DFT results

[HSE06 hybrid DFT] KLa2NbO6 in C2/m, -2% biaxial strain in the (001) plane: volume = 15.4 Å³/atom
[DFT (PBEsol)] beta-WB, uniaxial strain ∥ [010]: +1.2%: volume = 10.3 Å³/atom [measured: unstrained WB (I41/amd): volume = 10.27 Å³/atom (diffraction)]
[DFT (PBEsol)] In5Al2As5Sb2 in #160 (remark: without LO-TO splitting): ω_max(Γ) = 354 cm^-1
[rVV10] BaPbI in #166, uniaxial strain ∥ [11-20]: +2%: volume = 44.2 Å³/atom
[DFT (PBEsol)] Y2TaNbSe8 in #5: Debye characteristic temperature from elastic data = 244.9 K
[rVV10] ThOHBr in #166: CBM effective mass = 2.71 m_0
[PBEsol+U] Cu2ZnHfS4 in #121, -0.8% equibiaxial strain in (001): volume = 19.0 Å³/atom
[DFT-LDA] BaRhCu2 in #166: average DOS within approximately ±0.2 eV of the Fermi level = 0.510 states/eV per atom, mean Fermi velocity ⟨vF⟩ = 4.695 10⁵ m/s
[DFT (PBEsol)] TaNb3AsBi3 in Pmm2, +2.4% uniaxial strain along [010], other dimensions held: average DOS within approximately ±0.2 eV of the Fermi level = 0.303 states/eV per atom, energy difference ΔE with respect to the unstrained lattice = 7.137 meV atom⁻¹, uniaxial stress (+ tensile, − compressive) = 4.321 GPa
[GLLB-SC] BaZn2P2 in P-3m1, on the lattice of SrZn2P2: hole effective mass (harmonic mean over directions) = 0.241 m_0
[PBEsol+SOC] Fe2Co in I4/mmm, at 12 GPa: net magnetic moment μ = 2.30 μB/atom
[DD-r2SCANH] fluorite CdF2, uniaxial strain ∥ [111]: -1.5%: calculated minimum direct band gap = 7.964 eV [measured: unstrained CdF2 (Fm-3m): smallest direct gap = 8.7 eV]
[DFT (PBEsol)] HfZr5Al3N3 in #8: average DOS within approximately ±0.4 eV of the Fermi level = 0.394 states/eV per atom, polycrystalline shear modulus in the Voigt-Reuss-Hill approximation = 102.8 GPa, VRH Young's modulus = 251.3 GPa, VRH Poisson's ratio = 0.223, aggregate compressional wave velocity VP = 6.626 km s⁻¹, polycrystalline shear wave velocity = 3.958 km s⁻¹
[r2SCAN meta-GGA] Pd3Pt3Ag2 in C2/m: average nearest-neighbor distance around Pd (CN = 12) = 2.798 angstrom, average nearest-neighbor distance around Pt (CN = 12) = 2.798 angstrom
[vdW-DF-C09] CaLaIrCu in #156: volume = 23.4 Å³/atom
[DFT (PBEsol)] Mg4GeS5 in #79: Debye characteristic temperature from elastic data = 511.2 K
[r2SCAN meta-GGA] Zn2WO4 in C2/c: lattice parameter a = 7.925 angstrom, lattice constant b = 10.90 angstrom, c-axis lattice parameter = 4.787 angstrom, calculated density = 6.721 g/cm3, average nearest-neighbor distance = 1.872 angstrom, β (conventional cell) = 115.2 deg
[r2SCAN meta-GGA] TaNbCo10 in C2/m: average DOS within approximately ±0.4 eV of the Fermi level = 0.747 states/eV per atom, near-EF spin polarization = -51.72 %, Γ-point frequency of the computational cell's topmost phonon branch = 286.1 cm^-1, max. atomic spin moment ms = 1.754 Bohr magnetons, ΔH_mix relative to TaCo5 (Cmmm) and NbCo5 (Cmmm) = 0.130 meV atom⁻¹
[HSE06 hybrid DFT] LaSr4 in R-3m (remark: without LO-TO splitting): ω_max(Γ) = 102 cm^-1
[HISS] inverse Heusler Mn2CoSi in #216 (remark: doubtful): volume = 12.8 Å³/atom
[r2SCAN0] α-Zn2V2O7 in C2/c, -0.5% uniaxial strain along [001]: calculated minimum direct band gap = 5.393 eV, energy difference ΔE with respect to the unstrained lattice = 0.128 meV atom⁻¹, uniaxial stress (+ tensile, − compressive) = -0.629 GPa
[PET-OMat-S (machine-learned potential)] SnSi4Ge in Cm: volume = 23.1 Å³/atom
[PET-OMat-S (machine-learned potential)] L12 VPd3, +2.25% [111] uniaxial strain, lateral dimensions fixed (remark: not the ground state): minimum optical phonon frequency ω_min at the Γ point (imaginary modes negative) = 117.4 cm^-1
[r2SCAN+D3(BJ)-ATM] Cu3Sn4 in #12, +1.12% shear, axes [100] and [010]: average DOS within approximately ±0.2 eV of the Fermi level = 0.336 states/eV per atom, energy difference ΔE with respect to the unstrained lattice = 0.278 meV atom⁻¹, σ_shear = 0.394 GPa